3R-WSe2 (R3m) was studied in DFT (LDA), where its atomic volume equals 19.5 Å³ per atom. When WSe2 (P63/mmc) is measured, the volume is 20.15 Å³/atom (diffraction).
CdZn3Sr2O6 (C2) was studied in HISS+SOC, where its atomic volume equals 12.8 Å³ per atom.
Within DFT-PBEsol, germanium (Ge) is found to have an atomic volume of 22.9 Å³ per atom. In the lab, it shows a volume of 22.64 Å³/atom (298 K, diffraction).
Within r2SCAN0, galena (lead sulphide) (ε_biax = +2% in the (111) plane) is found to have an atomic volume of 26.9 Å³ per atom. Experimentally, unstrained PbS (Fm-3m) has a volume of 26.06 Å³/atom (250 K, diffraction).
Ca2MgZnGa4Al2 (C222) was studied in TM, where its atomic volume equals 19.5 Å³ per atom.
GaAl3As2Sb2 (C2) was studied in DFT-PBEsol, where its atomic volume equals 25.7 Å³ per atom.
AlB3N4 (Pm) was studied in rev-vdW-DF2, where its atomic volume equals 7.6 Å³ per atom.
Within DFT-r2SCAN, Nb2VCN2 (I4/mmm) is found to have an atomic volume of 10.4 Å³ per atom.
SnMgTe2 (R-3m) (at a pressure of 2 GPa) was studied in DFT-r2SCAN, where its atomic volume equals 28.3 Å³ per atom.
Within DFT-r2SCAN, Zn2Y (P-62m) is found to have an atomic volume of 19.6 Å³ per atom.
Within CHGNet 0.3.0 (machine-learned potential), Cd4K2Cs2AsP3 (Cm) (at a pressure of 0.5 GPa) is found to have an atomic volume of 31.3 Å³ per atom.
Within DFT-r2SCAN, CuPd2As (Fm-3m) is found to have an atomic volume of 14.4 Å³ per atom.